HSE03 gives WMoO6 in P4mm a theoretical widest band gap in the vicinity of the Fermi level of 0.867 eV and a theoretical HOMO-LUMO gap of 0.867 eV. PBEsol+D3 predicts that a neutral O vacancy (2-fold site) in ZnSiO3 in C2/m (30-atom cell) has a theoretical widest band gap in the vicinity of the Fermi level of 2.672 eV and a theoretical HOMO-LUMO gap of 2.672 eV. HSE06@PBE predicts that P_O in Li2NbBiO6 in R-3 (P doping level: 16.7%) has a theoretical widest band gap in the vicinity of the Fermi level of 1.578 eV, a theoretical HOMO-LUMO gap of 1.578 eV, a net magnetic moment of the simulation cell (spin only) of 1 Bohr magnetons and a max. atomic spin moment ms of 0.280 Bohr magnetons. HSEsol predicts that WMo3S8 in Imm2 has a theoretical widest band gap in the vicinity of the Fermi level of 1.416 eV and a theoretical HOMO-LUMO gap of 1.416 eV. PBE0@PBE predicts that Al_In (site 3 of 4) in In2SeS in P3m1 (1 in every 16 substituted) has a theoretical widest band gap in the vicinity of the Fermi level of 1.951 eV and a theoretical HOMO-LUMO gap of 1.951 eV. DFT (PBEsol) predicts that Y substituting for Zr (site 1 of 2) in HfZr3O8 in Pmm2 (1 in 6) has a theoretical widest band gap in the vicinity of the Fermi level of 4.059 eV and a theoretical HOMO-LUMO gap of 0.000 eV. r2SCAN0 predicts that V_O⁰ (site 2 of 6) in SiCO4 in P2 (simulation box of 36 atoms) has a theoretical widest band gap in the vicinity of the Fermi level of 7.881 eV and a theoretical HOMO-LUMO gap of 7.881 eV. HSE06 hybrid DFT gives a sheet of Sb2Se3 a theoretical widest band gap in the vicinity of the Fermi level of 1.293 eV and a theoretical HOMO-LUMO gap of 1.293 eV. DFT (PBE) predicts that W2SSe3 in P3m1 has a theoretical widest band gap in the vicinity of the Fermi level of 0.804 eV and a theoretical HOMO-LUMO gap of 0.804 eV. PBE+D3(BJ) gives Ge_Sb (site 1 of 2) in Bi2Sb2STe5 in Cm (1 in every 6 substituted) a theoretical widest band gap in the vicinity of the Fermi level of 0.240 eV and a theoretical HOMO-LUMO gap of 0.000 eV. DFT (PBEsol) predicts that Zn_Be in β-BeO (1 in every 16 substituted) has a theoretical widest band gap in the vicinity of the Fermi level of 5.837 eV and a theoretical HOMO-LUMO gap of 5.837 eV. Measurements on undoped BeO (wurtzite, P63mc) find a band gap of 10.5 eV (approximate value). DFT-LDA predicts that Sb_Se (site 3 of 3) in Mo2Se3Te in P3m1 ((0001)-oriented, in-plane biaxial strain of -1.5%, 1 of 12 sites doped) has a theoretical widest band gap in the vicinity of the Fermi level of 0.252 eV and a theoretical HOMO-LUMO gap of 0.000 eV. Experiment gives Mo2Se3Te (alloy, P63/mmc) an optical gap of 1.42 eV (1 layer, photoluminescence peak).